Calculated properties

Crystal  Space group  measured  Method  Remark  Result
trigonal AlSiO3  P-31m  -  r2SCAN  -  κ_L along a at room temperature (BTE, r2SCAN) 68.68 W/m-K; phonon thermal conductivity along b at room temperature from r²SCAN Boltzmann transport calculations 68.68 W/m-K; c-axis phonon thermal conductivity κ_ph at room temperature (Boltzmann transport equation, r²SCAN meta-GGA) 45.72 W/m-K; phonon mean-free-path at a normalised accumulated thermal conductivity of 0.5 at room temperature (Peierls–Boltzmann equation, r²SCAN) 140.1 nm; average lattice thermal conductivity κ_L at room temperature without isotope scattering (Boltzmann transport equation, r2SCAN) 61.37 W/m-K; τ_4ph⁻¹/τ_tot⁻¹ for heat-carrying modes (r2SCAN-BTE, T = 300 K) 2.0 %
orthorhombic CuHgSI  Pna21  -  r2SCAN  -  κ_L along a at room temperature (BTE, r2SCAN) 0.41 W/m-K; phonon thermal conductivity along b at room temperature from r²SCAN Boltzmann transport calculations 0.30 W/m-K; c-axis phonon thermal conductivity κ_ph at room temperature (Boltzmann transport equation, r²SCAN meta-GGA) 0.43 W/m-K; phonon mean-free-path at a normalised accumulated thermal conductivity of 0.5 at room temperature (Peierls–Boltzmann equation, r²SCAN) 10.1 nm; average lattice thermal conductivity κ_L at room temperature without isotope scattering (Boltzmann transport equation, r2SCAN) 0.38 W/m-K; τ_4ph⁻¹/τ_tot⁻¹ for heat-carrying modes (r2SCAN-BTE, T = 300 K) 31.7 %
GdInO3  P63cm  -  r2SCAN  without scattering by spins  κ_L along a at room temperature (BTE, r2SCAN) 11.65 W/m-K; phonon thermal conductivity along b at room temperature from r²SCAN Boltzmann transport calculations 11.65 W/m-K; c-axis phonon thermal conductivity κ_ph at room temperature (Boltzmann transport equation, r²SCAN meta-GGA) 13.25 W/m-K; average lattice thermal conductivity κ_L at room temperature without isotope scattering (Boltzmann transport equation, r2SCAN) 12.38 W/m-K; maximum directional lattice thermal conductivity at room temperature from the Boltzmann transport equation with r2SCAN 13.25 W/m-K
pyrochlore lutetium stannate  -  -  r2SCAN  -  κ_L along a at room temperature (BTE, r2SCAN) 2.27 W/m-K; phonon thermal conductivity along b at room temperature from r²SCAN Boltzmann transport calculations 2.27 W/m-K; c-axis phonon thermal conductivity κ_ph at room temperature (Boltzmann transport equation, r²SCAN meta-GGA) 2.27 W/m-K; phonon mean-free-path at a normalised accumulated thermal conductivity of 0.5 at room temperature (Peierls–Boltzmann equation, r²SCAN) 12.4 nm; average lattice thermal conductivity κ_L at room temperature without isotope scattering (Boltzmann transport equation, r2SCAN) 2.28 W/m-K; τ_4ph⁻¹/τ_tot⁻¹ for heat-carrying modes (r2SCAN-BTE, T = 300 K) 18.1 %
scheelite-type barium tungstate  I41/a  thermal conductivity 2.324 W/(m K) (single crystal, in the basal plane, 323.15 K, laser flash diffusivity with measured specific heat and density), thermal conductivity 2.26 W/(m K) (along c, at 323 K, by the laser flash method, on a single crystal)  r2SCAN  -  κ_L along a at room temperature (BTE, r2SCAN) 2.64 W/m-K; phonon thermal conductivity along b at room temperature from r²SCAN Boltzmann transport calculations 2.64 W/m-K; c-axis phonon thermal conductivity κ_ph at room temperature (Boltzmann transport equation, r²SCAN meta-GGA) 2.23 W/m-K; phonon mean-free-path at a normalised accumulated thermal conductivity of 0.5 at room temperature (Peierls–Boltzmann equation, r²SCAN) 20.4 nm; average lattice thermal conductivity κ_L at room temperature without isotope scattering (Boltzmann transport equation, r2SCAN) 2.51 W/m-K; τ_4ph⁻¹/τ_tot⁻¹ for heat-carrying modes (r2SCAN-BTE, T = 300 K) 9.0 %
β-lead monoxide  Pbcm  PbO (phase not stated): thermal conductivity 2.77 W/(m K) (ceramic, 310.9 K, bulk density 7.98 g/cm3)  r²SCAN+rVV10  -  κ_L along a at room temperature (BTE, r2SCAN) 1.37 W/m-K; phonon thermal conductivity along b at room temperature from r²SCAN Boltzmann transport calculations 3.42 W/m-K; c-axis phonon thermal conductivity κ_ph at room temperature (Boltzmann transport equation, r²SCAN meta-GGA) 6.84 W/m-K; phonon mean-free-path at a normalised accumulated thermal conductivity of 0.5 at room temperature (Peierls–Boltzmann equation, r²SCAN) 19.2 nm; average lattice thermal conductivity κ_L at room temperature without isotope scattering (Boltzmann transport equation, r2SCAN) 3.88 W/m-K; τ_4ph⁻¹/τ_tot⁻¹ for heat-carrying modes (r2SCAN-BTE, T = 300 K) 11.0 %
tetragonal Ag2ZnSiS4  I-4  -  r²SCAN+rVV10  -  κ_L along a at room temperature (BTE, r2SCAN) 0.77 W/m-K; phonon thermal conductivity along b at room temperature from r²SCAN Boltzmann transport calculations 0.77 W/m-K; c-axis phonon thermal conductivity κ_ph at room temperature (Boltzmann transport equation, r²SCAN meta-GGA) 0.49 W/m-K; phonon mean-free-path at a normalised accumulated thermal conductivity of 0.5 at room temperature (Peierls–Boltzmann equation, r²SCAN) 4.4 nm; average lattice thermal conductivity κ_L at room temperature without isotope scattering (Boltzmann transport equation, r2SCAN) 0.68 W/m-K; τ_4ph⁻¹/τ_tot⁻¹ for heat-carrying modes (r2SCAN-BTE, T = 300 K) 33.9 %
hexagonal BaZn(CO3)F2  P63/m  -  r2SCAN  -  κ_L along a at room temperature (BTE, r2SCAN) 1.83 W/m-K; phonon thermal conductivity along b at room temperature from r²SCAN Boltzmann transport calculations 1.83 W/m-K; c-axis phonon thermal conductivity κ_ph at room temperature (Boltzmann transport equation, r²SCAN meta-GGA) 1.98 W/m-K; phonon mean-free-path at a normalised accumulated thermal conductivity of 0.5 at room temperature (Peierls–Boltzmann equation, r²SCAN) 11.1 nm; average lattice thermal conductivity κ_L at room temperature without isotope scattering (Boltzmann transport equation, r2SCAN) 1.90 W/m-K; τ_4ph⁻¹/τ_tot⁻¹ for heat-carrying modes (r2SCAN-BTE, T = 300 K) 10.6 %
tetragonal Sr2ZnSi2O7 (strontium zinc silicate)  P-421m  -  r2SCAN  -  κ_L along a at room temperature (BTE, r2SCAN) 2.49 W/m-K; phonon thermal conductivity along b at room temperature from r²SCAN Boltzmann transport calculations 2.49 W/m-K; c-axis phonon thermal conductivity κ_ph at room temperature (Boltzmann transport equation, r²SCAN meta-GGA) 2.03 W/m-K; phonon mean-free-path at a normalised accumulated thermal conductivity of 0.5 at room temperature (Peierls–Boltzmann equation, r²SCAN) 35.3 nm; average lattice thermal conductivity κ_L at room temperature without isotope scattering (Boltzmann transport equation, r2SCAN) 2.35 W/m-K; τ_4ph⁻¹/τ_tot⁻¹ for heat-carrying modes (r2SCAN-BTE, T = 300 K) 12.0 %
monoclinic SiTeS  P21/c  -  r²SCAN+rVV10  -  κ_L along a at room temperature (BTE, r2SCAN) 1.02 W/m-K; phonon thermal conductivity along b at room temperature from r²SCAN Boltzmann transport calculations 1.70 W/m-K; c-axis phonon thermal conductivity κ_ph at room temperature (Boltzmann transport equation, r²SCAN meta-GGA) 3.20 W/m-K; phonon mean-free-path at a normalised accumulated thermal conductivity of 0.5 at room temperature (Peierls–Boltzmann equation, r²SCAN) 22.8 nm; average lattice thermal conductivity κ_L at room temperature without isotope scattering (Boltzmann transport equation, r2SCAN) 1.95 W/m-K; τ_4ph⁻¹/τ_tot⁻¹ for heat-carrying modes (r2SCAN-BTE, T = 300 K) 15.5 %
TiSiO4  I41/amd  -  r2SCAN  -  κ_L along a at room temperature (BTE, r2SCAN) 9.44 W/m-K; phonon thermal conductivity along b at room temperature from r²SCAN Boltzmann transport calculations 9.44 W/m-K; c-axis phonon thermal conductivity κ_ph at room temperature (Boltzmann transport equation, r²SCAN meta-GGA) 7.95 W/m-K; phonon mean-free-path at a normalised accumulated thermal conductivity of 0.5 at room temperature (Peierls–Boltzmann equation, r²SCAN) 10.8 nm; average lattice thermal conductivity κ_L at room temperature without isotope scattering (Boltzmann transport equation, r2SCAN) 8.99 W/m-K; τ_4ph⁻¹/τ_tot⁻¹ for heat-carrying modes (r2SCAN-BTE, T = 300 K) 8.5 %
monoclinic indium titanium oxide (In2Ti2O7)  C2/m  -  r2SCAN  -  κ_L along a at room temperature (BTE, r2SCAN) 6.52 W/m-K; phonon thermal conductivity along b at room temperature from r²SCAN Boltzmann transport calculations 5.87 W/m-K; c-axis phonon thermal conductivity κ_ph at room temperature (Boltzmann transport equation, r²SCAN meta-GGA) 6.13 W/m-K; phonon mean-free-path at a normalised accumulated thermal conductivity of 0.5 at room temperature (Peierls–Boltzmann equation, r²SCAN) 47.1 nm; average lattice thermal conductivity κ_L at room temperature without isotope scattering (Boltzmann transport equation, r2SCAN) 6.17 W/m-K; τ_4ph⁻¹/τ_tot⁻¹ for heat-carrying modes (r2SCAN-BTE, T = 300 K) 11.2 %
MgHgZn2Se4  I-42m  -  r²SCAN+rVV10  -  κ_L along a at room temperature (BTE, r2SCAN) 2.63 W/m-K; phonon thermal conductivity along b at room temperature from r²SCAN Boltzmann transport calculations 2.63 W/m-K; c-axis phonon thermal conductivity κ_ph at room temperature (Boltzmann transport equation, r²SCAN meta-GGA) 2.04 W/m-K; phonon mean-free-path at a normalised accumulated thermal conductivity of 0.5 at room temperature (Peierls–Boltzmann equation, r²SCAN) 19.6 nm; average lattice thermal conductivity κ_L at room temperature without isotope scattering (Boltzmann transport equation, r2SCAN) 2.48 W/m-K; τ_4ph⁻¹/τ_tot⁻¹ for heat-carrying modes (r2SCAN-BTE, T = 300 K) 25.3 %
BaMnTeO6  P312  -  r2SCAN  without scattering by spins  κ_L along a at room temperature (BTE, r2SCAN) 9.79 W/m-K; phonon thermal conductivity along b at room temperature from r²SCAN Boltzmann transport calculations 9.79 W/m-K; c-axis phonon thermal conductivity κ_ph at room temperature (Boltzmann transport equation, r²SCAN meta-GGA) 4.84 W/m-K; average lattice thermal conductivity κ_L at room temperature without isotope scattering (Boltzmann transport equation, r2SCAN) 8.23 W/m-K; maximum directional lattice thermal conductivity at room temperature from the Boltzmann transport equation with r2SCAN 9.79 W/m-K
Mg3Al2Se6  R3  -  r²SCAN+rVV10  -  κ_L along a at room temperature (BTE, r2SCAN) 4.32 W/m-K; phonon thermal conductivity along b at room temperature from r²SCAN Boltzmann transport calculations 4.32 W/m-K; c-axis phonon thermal conductivity κ_ph at room temperature (Boltzmann transport equation, r²SCAN meta-GGA) 4.66 W/m-K; phonon mean-free-path at a normalised accumulated thermal conductivity of 0.5 at room temperature (Peierls–Boltzmann equation, r²SCAN) 75.5 nm; average lattice thermal conductivity κ_L at room temperature without isotope scattering (Boltzmann transport equation, r2SCAN) 4.53 W/m-K; τ_4ph⁻¹/τ_tot⁻¹ for heat-carrying modes (r2SCAN-BTE, T = 300 K) 8.5 %
monoclinic Ca2YSbO6  P21/c  -  r2SCAN  -  κ_L along a at room temperature (BTE, r2SCAN) 3.97 W/m-K; phonon thermal conductivity along b at room temperature from r²SCAN Boltzmann transport calculations 4.01 W/m-K; c-axis phonon thermal conductivity κ_ph at room temperature (Boltzmann transport equation, r²SCAN meta-GGA) 4.03 W/m-K; phonon mean-free-path at a normalised accumulated thermal conductivity of 0.5 at room temperature (Peierls–Boltzmann equation, r²SCAN) 33.7 nm; average lattice thermal conductivity κ_L at room temperature without isotope scattering (Boltzmann transport equation, r2SCAN) 4.13 W/m-K; τ_4ph⁻¹/τ_tot⁻¹ for heat-carrying modes (r2SCAN-BTE, T = 300 K) 14.0 %
olivine-type LiScSiO4  -  -  r2SCAN  -  κ_L along a at room temperature (BTE, r2SCAN) 4.00 W/m-K; phonon thermal conductivity along b at room temperature from r²SCAN Boltzmann transport calculations 5.48 W/m-K; c-axis phonon thermal conductivity κ_ph at room temperature (Boltzmann transport equation, r²SCAN meta-GGA) 4.91 W/m-K; phonon mean-free-path at a normalised accumulated thermal conductivity of 0.5 at room temperature (Peierls–Boltzmann equation, r²SCAN) 27.3 nm; average lattice thermal conductivity κ_L at room temperature without isotope scattering (Boltzmann transport equation, r2SCAN) 4.83 W/m-K; τ_4ph⁻¹/τ_tot⁻¹ for heat-carrying modes (r2SCAN-BTE, T = 300 K) 10.7 %
tetragonal YZnPO  P4/nmm  -  r2SCAN  -  κ_L along a at room temperature (BTE, r2SCAN) 9.65 W/m-K; phonon thermal conductivity along b at room temperature from r²SCAN Boltzmann transport calculations 9.65 W/m-K; c-axis phonon thermal conductivity κ_ph at room temperature (Boltzmann transport equation, r²SCAN meta-GGA) 4.19 W/m-K; phonon mean-free-path at a normalised accumulated thermal conductivity of 0.5 at room temperature (Peierls–Boltzmann equation, r²SCAN) 20.8 nm; average lattice thermal conductivity κ_L at room temperature without isotope scattering (Boltzmann transport equation, r2SCAN) 7.94 W/m-K; τ_4ph⁻¹/τ_tot⁻¹ for heat-carrying modes (r2SCAN-BTE, T = 300 K) 8.4 %
tetragonal zinc manganese telluride (ZnMnTe2)  P-4m2  -  r²SCAN+rVV10  without scattering by spins  κ_L along a at room temperature (BTE, r2SCAN) 10.30 W/m-K; phonon thermal conductivity along b at room temperature from r²SCAN Boltzmann transport calculations 10.30 W/m-K; c-axis phonon thermal conductivity κ_ph at room temperature (Boltzmann transport equation, r²SCAN meta-GGA) 9.27 W/m-K; average lattice thermal conductivity κ_L at room temperature without isotope scattering (Boltzmann transport equation, r2SCAN) 10.19 W/m-K; maximum directional lattice thermal conductivity at room temperature from the Boltzmann transport equation with r2SCAN 10.30 W/m-K
FeSi-type ruthenium monosilicide  P213  -  r2SCAN  -  κ_L along a at room temperature (BTE, r2SCAN) 16.02 W/m-K; phonon thermal conductivity along b at room temperature from r²SCAN Boltzmann transport calculations 16.02 W/m-K; c-axis phonon thermal conductivity κ_ph at room temperature (Boltzmann transport equation, r²SCAN meta-GGA) 16.02 W/m-K; phonon mean-free-path at a normalised accumulated thermal conductivity of 0.5 at room temperature (Peierls–Boltzmann equation, r²SCAN) 71.4 nm; average lattice thermal conductivity κ_L at room temperature without isotope scattering (Boltzmann transport equation, r2SCAN) 16.69 W/m-K; proportion of the scattering of heat-conducting phonons due to four-phonon processes at room temperature with the r²SCAN meta-GGA 3.62 %
orthorhombic copper mercury indium sulfide (CuHg2InS4)  Pmn21  -  r2SCAN  without scattering by electrons  κ_L along a at room temperature (BTE, r2SCAN) 1.70 W/m-K; phonon thermal conductivity along b at room temperature from r²SCAN Boltzmann transport calculations 0.96 W/m-K; c-axis phonon thermal conductivity κ_ph at room temperature (Boltzmann transport equation, r²SCAN meta-GGA) 1.04 W/m-K; average lattice thermal conductivity κ_L at room temperature without isotope scattering (Boltzmann transport equation, r2SCAN) 1.24 W/m-K; maximum directional lattice thermal conductivity at room temperature from the Boltzmann transport equation with r2SCAN 1.70 W/m-K
rhombohedral ZnAlSbTe  R3m  -  r2SCAN  -  κ_L along a at room temperature (BTE, r2SCAN) 16.11 W/m-K; phonon thermal conductivity along b at room temperature from r²SCAN Boltzmann transport calculations 16.11 W/m-K; c-axis phonon thermal conductivity κ_ph at room temperature (Boltzmann transport equation, r²SCAN meta-GGA) 14.38 W/m-K; phonon mean-free-path at a normalised accumulated thermal conductivity of 0.5 at room temperature (Peierls–Boltzmann equation, r²SCAN) 90.8 nm; average lattice thermal conductivity κ_L at room temperature without isotope scattering (Boltzmann transport equation, r2SCAN) 16.15 W/m-K; τ_4ph⁻¹/τ_tot⁻¹ for heat-carrying modes (r2SCAN-BTE, T = 300 K) 15.0 %
orthorhombic MgSnAsP  I212121  -  r2SCAN  -  κ_L along a at room temperature (BTE, r2SCAN) 12.81 W/m-K; phonon thermal conductivity along b at room temperature from r²SCAN Boltzmann transport calculations 13.38 W/m-K; c-axis phonon thermal conductivity κ_ph at room temperature (Boltzmann transport equation, r²SCAN meta-GGA) 13.88 W/m-K; phonon mean-free-path at a normalised accumulated thermal conductivity of 0.5 at room temperature (Peierls–Boltzmann equation, r²SCAN) 217.9 nm; average lattice thermal conductivity κ_L at room temperature without isotope scattering (Boltzmann transport equation, r2SCAN) 13.78 W/m-K; τ_4ph⁻¹/τ_tot⁻¹ for heat-carrying modes (r2SCAN-BTE, T = 300 K) 8.5 %
CuAlGeS4  I-4  -  r2SCAN  -  κ_L along a at room temperature (BTE, r2SCAN) 8.49 W/m-K; phonon thermal conductivity along b at room temperature from r²SCAN Boltzmann transport calculations 8.49 W/m-K; c-axis phonon thermal conductivity κ_ph at room temperature (Boltzmann transport equation, r²SCAN meta-GGA) 11.18 W/m-K; phonon mean-free-path at a normalised accumulated thermal conductivity of 0.5 at room temperature (Peierls–Boltzmann equation, r²SCAN) 141.1 nm; average lattice thermal conductivity κ_L at room temperature without isotope scattering (Boltzmann transport equation, r2SCAN) 9.49 W/m-K; τ_4ph⁻¹/τ_tot⁻¹ for heat-carrying modes (r2SCAN-BTE, T = 300 K) 11.2 %